Simulation summary

At the DFT (r2SCAN) level, orthorhombic Sr4AgCu3 (Pmm2, no. 25) shows a calculated bandgap energy of 0.00 eV.
According to vdW-DF-C09, monoclinic HfVPt2S8 (P2/m, no. 10) has a calculated bandgap energy of 0.00 eV.
At the HSE06+D3(BJ) level, trigonal Zn2Sc2S2Se3 (P-3m1, no. 164) shows a calculated bandgap energy of 1.29 eV.
According to hybrid DFT (HSE06), tetragonal Co6LiZnGa4 (I4/mmm, no. 139) (+0.5% biaxial strain in the (100) plane) has a calculated bandgap energy of 0.00 eV.
At the r²SCAN-L level, tetragonal CdCuAs (I41md, no. 109) shows a calculated bandgap energy of 0.00 eV.
According to HSE06+D3, C4H10N4S2 (P-1) (at 4 GPa) has a calculated bandgap energy of 4.45 eV.
According to M06-SX, ScInS2 (R3m) (at 2 GPa) has a calculated bandgap energy of 0.94 eV.
According to hybrid DFT (HSE06), Ba3PbSn2O9 (P-3m1) has a calculated bandgap energy of 1.46 eV.
At the PBEsol+DMFT level, orthorhombic Cr2ZrTi2CP4 (Imm2, no. 44) shows a calculated bandgap energy of 0.00 eV.
At the hybrid DFT (HSE06) level, monoclinic MoP2 (C2/m, no. 12) shows a calculated bandgap energy of 0.00 eV. Experiment gives MoP2 (orthorhombic Cmc21) a band gap of 0 eV (metallic, no gap).
At the rVV10 level, monoclinic CCl3F3Si (C2/m, no. 12) (+2.4% uniaxial strain along [100], other dimensions held) shows a calculated bandgap energy of 5.78 eV.
According to DFT-LDA, trigonal GeSi2 (P-3m1, no. 164) (+2.4% biaxial strain in the (0001) plane) has a calculated bandgap energy of 0.00 eV.
According to hybrid DFT (HSE06), tetragonal Ca2Ir3As4 (P4mm, no. 99) has a calculated bandgap energy of 0.00 eV.
At the DFT (PBEsol) level, orthorhombic BaCu2O3 (Cmmm, no. 65) shows a calculated bandgap energy of 0.00 eV.
At the HSE06+D3(BJ) level, tetragonal Hf3Te2 (I4/mmm, no. 139) (+1.2% biaxial strain in the (001) plane) shows a calculated bandgap energy of 0.00 eV.
According to hybrid DFT (HSE06), hexagonal Pd2Si3 (P63/mmc, no. 194) has a calculated bandgap energy of 0.00 eV.
At the DFT (PBEsol) level, Mn4Co8SnPb3 (Pm-3m) (-0.8% uniaxial strain along [001]) shows a calculated bandgap energy of 0.00 eV.
At the hybrid DFT (HSE06) level, triclinic ordered RbTe0.5Se0.5S2 (P1, no. 1) (+2.4% uniaxial strain along [001]) shows a calculated bandgap energy of 2.06 eV.
According to PBEsol+D3(BJ), ZnGaAlS4 (I-4) (+2.4% biaxial strain in the (001) plane) has a calculated bandgap energy of 2.65 eV.
According to DFT (r2SCAN), SbGaO2Se (P4mm) (+1.5% biaxial strain in the (001) plane) has a calculated bandgap energy of 0.80 eV.
At the DFT (PBEsol) level, InGa2Sc3N6 (Amm2) (+2% biaxial strain in the (001) plane) shows a calculated bandgap energy of 0.27 eV.
According to hybrid DFT (HSE06), trigonal AcMnTeO6 (P-31m, no. 162) (remark: not the ground state) has a calculated bandgap energy of 0.00 eV.
According to hybrid DFT (HSE06), orthorhombic Ca2BiInS5 (Cmc21, no. 36) (at 6 GPa) has a calculated bandgap energy of 2.36 eV.
At the DFT (PBEsol) level, post-perovskite MgGeO3 shows a calculated bandgap energy of 2.70 eV. When MgGeO3 (Pbca) is measured, the optical gap is 5.68 eV (polycrystal, 295 K, diffuse reflectance).